Task: estimate the PET-OMAD-S (machine-learned potential) result for CdHgIn2Al2O8 (Pm) ((001)-plane biaxial strain: -0.8%).
Answer: atomic volume 12.2 Å³/atom

Task: estimate the DFT (PBE) result for delafossite AuAlO2 (R-3m).
Answer: atomic volume 11.5 Å³/atom

Q: What does optB88-vdW give for RbBr (Pm-3m) ((001)-plane biaxial strain: +2%)?
A: The atomic volume is 36.1 Å³/atom.
Experiment gives unstrained RbBr (Fm-3m) a volume of 40.65 Å³/atom (diffraction).

Q: What does PET-OMat-S (machine-learned potential) give for Cd2SSe (P-4m2) (+3% biaxial strain in the (001) plane)?
A: The atomic volume is 28.4 Å³/atom.

Task: estimate the GFN1-xTB (tight binding) result for 8H-SiC (-0.75% [11-20] uniaxial strain).
Answer: atomic volume 11.2 Å³/atom
Measurements on unstrained SiC (8-layer polytype, P63mc) find a volume of 10.34 Å³/atom (diffraction).

Task: estimate the DFT (PBEsol) result for Pd2In3 (P-3m1).
Answer: atomic volume 19.6 Å³/atom

Task: estimate the vdW-DF2 result for B2 NiGa (Pm-3m).
Answer: atomic volume 13.8 Å³/atom
As measured, it has a volume of 12.02 Å³/atom (diffraction).

Task: estimate the DFT (r2SCAN) result for HfSiC2 (P3m1).
Answer: atomic volume 13.1 Å³/atom

Task: estimate the r2SCAN+rVV10 result for WMoS2Te2 (P-6m2).
Answer: atomic volume 21.6 Å³/atom

Q: What does CHGNet 0.3.0 (machine-learned potential) give for HfZrO2 (P321)?
A: The atomic volume is 13.1 Å³/atom.

Task: estimate the DFT (PBEsol) result for AlBN2 (P3m1).
Answer: atomic volume 8.2 Å³/atom

Task: estimate the rev-vdW-DF2 result for ZnSnS2 (P-6m2).
Answer: atomic volume 27.3 Å³/atom